At the DFT (PBE) level, TaSnS3Se (P3m1) shows a computed energy gap of 0.00 eV. According to HSE06@PBE, ordered LiAlSi0.5Ge1.5O6 (P1) (+1.6% uniaxial deformation along [100]) has a computed energy gap of 5.42 eV. At the HSE06@PBE level, LiBiF6 (R-3) shows a computed energy gap of 5.06 eV. According to HSE06@PBE, Ga3P2N (Cc) (+3% uniaxial deformation along [100]) has a computed energy gap of 1.75 eV. According to HSE06@PBE, BaPbSn2O6 (Amm2) ((001) biaxial strain, ε_∥ = +3%, ε_⊥ = 0) has a computed energy gap of 1.43 eV. According to RPBE, Hf2CoNi3Si4 (C222) has a computed energy gap of 0.00 eV. According to GW (G0W0 from PBEsol), ordered Mg0.5Zn0.5Se (P3m1) (+1.6% (0001) biaxial strain) has a computed energy gap of 2.67 eV. According to DFT (PBEsol), RuV2NbO8 (Cm) (under uniaxial strain of +2.25% in the [001] direction, other dimensions fixed) has a computed energy gap of 0.00 eV. According to DFT (PBEsol), AlTaO4 (P-4m2) (at 4.5 GPa) has a computed energy gap of 3.11 eV. At the r2SCAN+D3(BJ) level, 1T-ZrSe2 (P-3m1) shows a computed energy gap of 0.60 eV. Experimentally, it has a band gap of 1.2 eV (1T). At the DFT (PBEsol) level, Co3Ni2Si10 (R-3m) shows a computed energy gap of 0.00 eV. According to DFT (LDA), Si2GeO6 (C2) has a computed energy gap of 4.64 eV. According to PW91, Bi6Te5Se (P3m1) (+2% uniaxial strain along [1-100], other dimensions held) (remark: doubtful: the k-points may have missed a band edge, or a crossing of bands) has a computed energy gap of 0.00 eV. According to WC, wurtzite MgTe has a computed energy gap of 2.25 eV. As measured, it has a band gap of 3.49 eV (β, wurtzite, direct). At the HSE06@PBE level, cubic SrHfO3 (Pm-3m) shows a computed energy gap of 5.57 eV. Experiment gives SrHfO3 (Pm-3m) a band gap of 6.1 eV (cubic perovskite). At the PBE+D3 level, L12 AuCu3 shows a computed energy gap of 0.00 eV. In the lab, it shows a band gap of 0 eV (a metal, no gap). At the DFT (PBEsol) level, Al2MnCo (P4/mmm) shows a computed energy gap of 0.00 eV. According to RPBE, Sr2NbRuO6 (I4/m) has a computed energy gap of 0.00 eV. According to hybrid DFT (HSE06), ordered Hf0.25Zr0.5Ti0.25O2 (I-42m) ((110) biaxial strain, ε_∥ = -3%, ε_⊥ = 0) has a computed energy gap of 5.14 eV. According to HSE06@PBE, MgGeAs2 (Pna21) has a computed energy gap of 1.51 eV. At the r2SCAN+rVV10+SOC level, WSSe (P-6m2) shows a computed energy gap of 0.75 eV. Experimentally, WSSe (P3m1) has an optical gap of 1.9 eV (film, 1 layer, 0 K, photoluminescence). At the GW (G0W0 from LDA) level, Rb3Cl2Br (P-6m2) (+2.4% uniaxial deformation along [0001]) shows a computed energy gap of 6.66 eV. At the revTPSS level, pyrochlore Bi2Sn2O7 shows a computed energy gap of 2.67 eV. Measurements on Bi2Sn2O7 (phase not stated) find an optical gap of 2.75 eV (Tauc plot, hydrothermal powder, UV-vis diffuse reflectance). According to hybrid DFT (HSE06), BaSrTi2O6 (Cm) has a computed energy gap of 3.51 eV. As measured, Ba0.5Sr0.5TiO3 (alloy, Pm-3m) has an optical gap of 3.2 eV (film, spin-coated at 8000 rpm on Si(100), annealed 850 C, reflectance Tauc plot). According to DFT (PBE), ordered CdS0.5Se0.5 (P3m1) has a computed energy gap of 0.59 eV. At the DFT (PBE) level, ordered Ge0.125Si0.875 (P-43m) (+1% uniaxial deformation along [111]) shows a computed energy gap of 0.39 eV. At the DFT (LDA) level, Cu2S (I41/amd) (+1.5% (001) biaxial strain) shows a computed energy gap of 0.00 eV. Experiment gives unstrained Cu2S (phase not stated) a band gap of 1.2 eV. At the DFT (r2SCAN) level, TaNbCo3Ga (P-6m2) (under uniaxial strain of -2.4% in the [0001] direction, other dimensions fixed) shows a computed energy gap of 0.00 eV. At the PBE0 level, PbGe2S3 (P-3m1) shows a computed energy gap of 1.02 eV. According to hybrid DFT (HSE06), GeSi3O8 (Immm) has a computed energy gap of 5.43 eV. According to AM05, wurtzite AlP (P63mc) has a computed energy gap of 1.89 eV. In the lab, AlP (phase not stated) shows a band gap of 2.45 eV (approximate). According to DFT (r2SCAN), Ta3N5 (Imm2) has a computed energy gap of 1.70 eV.